intermetallic HfMn2Ga4 (Immm) by PBEsol → net moment 0.79 μB per atom
ordered SnCdSe0.5Te1.5 (I4/mmm) by PBEsol → volume 27.8 Å³ per atom
β-KrF2 (P42/mnm), at 2 GPa by r2SCAN+D3(BJ) → theoretical smallest direct gap 3.292 eV
rhombohedral ZnIn2S4 (R3m) by LDA → theoretical smallest direct gap 0.458 eV [measured: band gap = 2.86 eV (single crystal, optical absorption at room temperature)]
W2C (P-31m) by PBEsol → volume 12.3 Å³ per atom
Sn4HfS4Se6 (P3m1), +1% biaxial strain in the (0001) plane by r2SCAN+D3(BJ) → strain normal to the (0001) plane -0.759 %
Ca3La6BC2Pb3 (C2/m) by r2SCAN → density of states within about 0.4 eV of the Fermi level 0.438 states/eV per atom
intermetallic Fe4CoNi15 (P4/mmm) by PBEsol → energy of formation -0.06 eV per atom